Calculated properties

Calculations on cubic Lu2Ge2O7 with HSE06 hybrid DFT yield a calculated band gap of 5.4 eV. Calculations on Cs2Sn2O3 (space group I213) with HSE06 hybrid DFT yield a calculated band gap of 2.2 eV. With DD-RSH-CAM with spin-orbit coupling, we obtain for GeAs2Se4 (space group No. 166) a calculated band gap of 0.6 eV. Calculations on Cu4Mo5O17 (space group No. 2) with r2SCAN+U yield a calculated band gap of 0.9 eV. Calculations on wurtzite-stannite Cu2HgSiS4 with HSE06 hybrid DFT yield a calculated band gap of 1.6 eV. With HSE06 hybrid DFT, we obtain for InGeTe (space group No. 166) a calculated band gap of 0.2 eV. With r2SCAN meta-GGA, we obtain for Tb2MgPt2 (space group No. 127) (remark: 4f levels left out) a calculated band gap of 0.0 eV. Calculations on MnZrO3 (space group No. 161) with HSE06 hybrid DFT yield a calculated band gap of 4.6 eV. With GW (G0W0@r2SCAN), we obtain for Ba2VN3 (space group No. 64) (start: r²SCAN) a calculated band gap of 2.6 eV. Calculations on GaAl3O6 (space group P-1) with DD-r2SCANH with spin-orbit coupling yield a calculated band gap of 7.7 eV. Experiment gives GaAl3O6 (alloy, R-3c) a band gap of 7.88 eV (film, XPS energy-loss onset). Calculations on BiCd2AlO6 (space group No. 14) with an optimally tuned hybrid with spin-orbit coupling yield a calculated band gap of 2.4 eV. Calculations on SiXe15N16H16O48F32 (space group Cm) with HSE06 hybrid DFT yield a calculated band gap of 3.2 eV. With DD-RSH-CAM with spin-orbit coupling, we obtain for ottemannite Sn2S3 (space group No. 62) a calculated band gap of 1.1 eV. When it is measured, the band gap is 1.09 eV. Calculations on Lu2Se2S (space group Immm) with HSE06 hybrid DFT yield a calculated band gap of 1.7 eV. Calculations on KAlTe2 (space group I4/mcm) with HSE06 hybrid DFT yield a calculated band gap of 2.5 eV. Calculations on BeGeAsP (space group No. 9) with G0W0 with spin-orbit coupling yield a calculated band gap of 1.5 eV. Calculations on calcite LuBO3 with r2SCAN meta-GGA yield a calculated band gap of 5.8 eV. Calculations on Hf24Si7CO64 (space group No. 111) with HSE06 hybrid DFT yield a calculated band gap of 6.2 eV. With r2SCAN+rVV10, we obtain for In3AsO7 (space group No. 63) a calculated band gap of 1.5 eV. Calculations on Y2SiP (space group No. 63) with optB86b-vdW yield a calculated band gap of 0.0 eV. With HSE06 hybrid DFT, we obtain for Ra3Sc4O9 (space group No. 166) a calculated band gap of 5.1 eV. Calculations on In2AlN3 (space group No. 36) with r2SCAN meta-GGA yield a calculated band gap of 1.1 eV. Calculations on Pd3Te2 (space group No. 63) with r2SCAN+rVV10 yield a calculated band gap of 0.0 eV. Calculations on Ba2AuBi (space group No. 225) with evGW0 yield a calculated band gap of 1.1 eV.